First-principles data

Within r2SCAN, intermetallic Mn₂Be₁₄Al₃ (space group No. 187) is found to have a crystal density of 3.01 g/cm³, a cohesive energy (E_coh) of 3.81 eV per atom and a density of states at the Fermi level of 0.20 per eV per atom.
SrNiC (space group I4/mmm) was studied in r2SCAN, where its cell volume per atom equals 18.9 Å^3/atom.
the beryllium manganese oxide BeMnO₂ (space group No. 122) was studied in r2SCAN+U, where its formation energy equals -2.45 eV per atom.
Within r2SCAN, the lithium niobium oxide Li₃NbO₃ (space group No. 143) is found to have a crystal density of 4.21 g/cm³, a ΔE vs. competing phases of 71 meV atom⁻¹ and a cohesive energy (E_coh) of 5.08 eV per atom.
intermetallic TiFeRu₂ (space group No. 225) was studied in r2SCAN, where its formation energy equals -0.38 eV per atom.
Within r2SCAN+DMFT at 600 K with a fixed double counting, paramagnetic, the vanadium iron aluminum silicide V₁₆Fe₃₂Al₁₅Si (space group No. 229) (double counting: fixed, bands: r2scan, kelvin: 600) is found to have a calculated paramagnetic-phase band gap from dynamical mean-field theory of 0.0 eV.
intermetallic ScAgSn (space group No. 129) (without spin polarization) was studied in r2SCAN, where its cell volume per atom equals 21.6 Å^3/atom. Experimentally, ScAgSn (P-62m) has a volume of 20.94 Å³/atom (293 K, diffraction).
Within r2SCAN+U, Sr3Ti2TcO9 (space group P-3m1) is found to have a G of 113 GPa and an elastic modulus of 283 GPa.
Within r2SCAN, Ni12Ga7GeAs4 (space group P1) is found to have a G of 59 GPa and an elastic modulus of 156 GPa.
Within r2SCAN, the tungsten rhenium carbide W₂Re₁₀C₇ (space group No. 187) is found to have a crystal density of 17.92 g/cm³, a ΔE vs. competing phases of 7 meV atom⁻¹, a cohesive energy (E_coh) of 7.71 eV per atom and a density of states at the Fermi level of 0.21 per eV per atom.
Within r2SCAN, the tin silicide Sn₅Si (space group No. 193) is found to have a formation energy of 0.06 eV per atom.
Within r2SCAN, intermetallic Mn₄Ni₃Al (space group No. 44) is found to have a formation energy of -0.27 eV per atom.